DFT results

monoclinic BiS2 (bismuth disulfide) in C2/m by rev-vdW-DF2 → atomic volume 24 Å^3/atom
trigonal Ba2MnZnO2SeS in P3m1 by r²SCAN → atomic volume 23 Å^3/atom
tetragonal Au5Al in P4/mmm by EAM (force field) → atomic volume 17 Å^3/atom
Sc2InSe in P63/mmc by SG4 → atomic volume 22 Å^3/atom
rhombohedral LaAlS3 in R-3c, -3% [1-100] uniaxial strain by HSE06 → atomic volume 20 Å^3/atom
SnSe3 in P4/nmm by r²SCAN → atomic volume 26 Å^3/atom
tetragonal FeRhPd2 in P4/mmm by PET-OMat-S (machine-learned potential) → atomic volume 14 Å^3/atom
monoclinic O (oxygen) in C2/m, pressure: 4.5 GPa by PBEsol+D3(BJ) → atomic volume 10 Å^3/atom
orthorhombic CaMg3La2Ni4 in C222 by PBEsol → atomic volume 20 Å^3/atom
orthorhombic Ba2Tl2O5 in Ima2 by MACE-MPA-0 (machine-learned potential) → atomic volume 19 Å^3/atom; vs measured: Ba2Tl2O5 (Pnma): volume = 18.17 Å³/atom (diffraction)
Ge2Zn2STe3 in P4/mmm by vdW-DF2 → atomic volume 28 Å^3/atom
rhombohedral SrBi2TiO6 in R3 by LDA+U → atomic volume 14 Å^3/atom
orthorhombic Ba3ZrTi2O9 in Amm2, pressure: 6 GPa by PBEsol → atomic volume 13 Å^3/atom
L12 FePd3, pressure: 5 GPa by r²SCAN → atomic volume 14 Å^3/atom
triclinic C12H4P2Se2 in P-1, pressure: 6 GPa by r2SCAN+D3(BJ) (remark: doubtful: the cell isn't fully relaxed) → atomic volume 11 Å^3/atom
orthorhombic AuMnZrS4 in Imma by PET-OMat-S (machine-learned potential) → atomic volume 21 Å^3/atom
corundum-type Mg4Ta2O9 in P-3c1, pressure: 6 GPa by HSE06 → atomic volume 10 Å^3/atom; vs measured: Mg4Ta2O9 (P-3c1) at ambient pressure: volume = 10.82 Å³/atom (diffraction)
triclinic C5H7N11O6 in P-1 by r2SCAN+D3(BJ) → atomic volume 10 Å^3/atom; vs measured: volume = 9.97 Å³/atom (150 K, diffraction)
tetragonal Ta2Cu3 in I4/mmm by r²SCAN → atomic volume 14 Å^3/atom
orthorhombic CZGeS, +0.8% [010] uniaxial strain by r²SCAN → atomic volume 19 Å^3/atom
tetragonal Ti5WMn4 in P4/mmm, pressure: 16 GPa by PBEsol → atomic volume 12 Å^3/atom
cubic NbMn2Ga in Fm-3m, NSP calculation by HSE06 → atomic volume 13 Å^3/atom
triclinic VCrB2 in P-1 by r²SCAN → atomic volume 9 Å^3/atom
orthorhombic Br3F in Cmc2_1, pressure: 6 GPa by SevenNet-l3i5+D3(BJ) (machine-learned potential) → atomic volume 21 Å^3/atom